DFT results

| compound | space group | system | method | remark | result | measured |
|---|---|---|---|---|---|---|
| Ti<sub>2</sub>Ni<sub>6</sub>B | Fm-3m | - | r²SCAN | - | volume 11.1 Å³ per atom | - |
| vanadium dioxide (VO<sub>2</sub>) | I4<sub>1</sub>/a | with the lattice vectors of NbO<sub>2</sub> | MACE-MPA-0 (machine-learned potential) | - | highest zone-centre vibration of the computed cell 688.4 cm⁻¹ | - |
| ScAs<sub>3</sub>Se<sub>4</sub>Te<sub>2</sub> | Cm | - | PET-OMat-S+D3(BJ) (machine-learned potential) | - | formation energy -0.43 eV per atom | - |
| UCo6Ge6 | P6/mmm | +2.4% uniaxial strain along [11-20] | GGA-PBEsol | doubtful | density of states within about 0.4 eV of the Fermi level 1.019 states/eV per atom; largest spin moment on one atom 1.559 μB; energy relative to the unstrained cell 5.736 meV/atom | - |
| AlB2-type chromium diboride | P6/mmm | - | HSE | - | volume 7.9 Å³ per atom | volume 7.82 Å³/atom (diffraction) |
| Sc<sub>8</sub>SnPb<sub>3</sub>N<sub>2</sub> | Amm2 | - | r²SCAN | - | volume 20.8 Å³ per atom | - |
| antimony pentachloride (SbCl<sub>5</sub>) | P6<sub>3</sub>/mmc | - | HSE06+D3 | - | theoretical band gap 3.18 eV | - |
| In2Ga3Al3As8 | P3m1 | -2.4% biaxial strain in the (10-10) plane, other dimensions held | HSE | - | mean distance to the nearest neighbour 2.436 Å; shortest distance from Al to its first shell of neighbours 2.424 Å; longest distance from Al to its first shell of neighbours 2.456 Å | - |
| Ti<sub>3</sub>GeN<sub>2</sub> | P6<sub>3</sub>/mmc | -1.5% isotropic strain within the (11-20) plane | GGA-PBEsol | - | density of states within about 0.4 eV of the Fermi level 0.447 states/eV per atom; energy relative to the unstrained cell 7.026 meV/atom; mean in-plane stress, positive in tension -6.637 GPa | - |
| Ba<sub>3</sub>Gd<sub>2</sub>Se<sub>6</sub> | I4/mmm | - | GGA-PBEsol | - | hole mass (harmonic mean over directions) 0.539 m_e; largest spin moment on one atom 6.775 μB | - |
| NiGe<sub>2</sub>P<sub>3</sub> | Cm | - | r²SCAN | - | mean distance from the Ge site to its 4 nearest neighbours 2.371 Å | - |
| vacancy-ordered double perovskite rubidium hexachloroplatinate | - | +1% isotropic strain within the (001) plane | r²SCAN+D3(BJ)-ATM | without LO-TO splitting | highest zone-center phonon frequency 340 cm⁻¹ | - |
| Nb<sub>2</sub>MoCrN<sub>4</sub> | P-6m2 | - | GGA-PBEsol | - | bulk modulus 348 GPa | - |
| Hf<sub>4</sub>Pt<sub>3</sub>Pd | Pm | - | GGA-PBEsol | - | formation energy -1.01 eV per atom | - |
| ordered Nb<sub>2</sub>In<sub>0.5</sub>Ga<sub>0.5</sub>C | P-6m2 | - | TPSS | - | density of states within about 0.2 eV of the Fermi level 0.439 states/eV per atom | - |
| Sc<sub>4</sub>CP<sub>2</sub> | I4/mmm | - | r²SCAN | - | theoretical band gap 0.00 eV | - |
| In<sub>2</sub>CS | I-42d | +3% axial strain in the [110] direction | HSE | - | lattice constant a 5.633 Å; lattice constant c 10.52 Å; density 5.452 g/cm³; mean distance to the nearest neighbour 2.283 Å; shortest distance from In to its first shell of neighbours 2.172 Å; longest distance from In to its first shell of neighbours 2.180 Å | - |
| Y2VNiO6 | R-3 | - | HSE | - | largest spin moment on one atom 1.690 μB | - |
| Mg<sub>2</sub>PbHg<sub>4</sub>Te<sub>7</sub> | R3m | with the lattice vectors of Mg<sub>2</sub>CdHg<sub>4</sub>Te<sub>7</sub> | HSE | - | theoretical band gap 0.72 eV | - |
| Ta2WSiC4 | P3m1 | +0.75% biaxial strain in the (0001) plane | HSE | - | theoretical band gap 0.00 eV | - |
| MnRhCoAl | F-43m | - | GGA-PBEsol | - | net magnetic moment 1.01 μB per atom | - |
| NaTiTa<sub>2</sub>O<sub>6</sub> | Fm-3m | - | GGA-PBEsol | - | volume 12.3 Å³ per atom | - |
| HgZrF6 | P-31c | - | GGA-PBEsol | doubtful | hole mass (harmonic mean over directions) 2.366 m_e | - |
| VRh<sub>3</sub> | Pm-3m | +1.6% isotropic strain within the (001) plane | HSE | - | theoretical band gap 0.00 eV | - |